crystal, symmetry, functional, result, experiment
Ca–Si(110) contact with 3 ML of BeTe inserted at the interface, -, PBE, n-type Schottky barrier height 0.489 eV; base-10 logarithm of the density of mid-gap states 13.11 per eV and cm²; separation work 1.15 J/m^2, -
alpha-quartz-type GaAsO4, P3121, r2SCAN+rVV10, m_e* 0.42 m₀, -
"Si: silicon with 1 As, 1 F and 2 H added, and 2 Si removed, structure 240628", -, r2SCAN, net change in energy since the start -2.41 eV, -
Al32Ga12In4N48:Sn, -, HSE (32% exact exchange), formation energy ΔE_f from strain-free parent binaries 50 meV per cation, -
IrCu8, P-31m, r2SCAN, cell volume per atom 12 Å^3/atom, -
orthorhombic SrLi2O2, Pnma, r2SCAN, cell volume per atom 11 Å^3/atom, -
orthorhombic AuKO2, Pmmm, r2SCAN+rVV10, cell volume per atom 15 Å^3/atom, volume 15.75 Å³/atom (diffraction)
monoclinic ScCs3ICl5, Cc, r2SCAN+rVV10, self-trapping energy E_ST of a hole 0.97 eV; self-trapped hole (STH) level above E_v 2.36 eV, -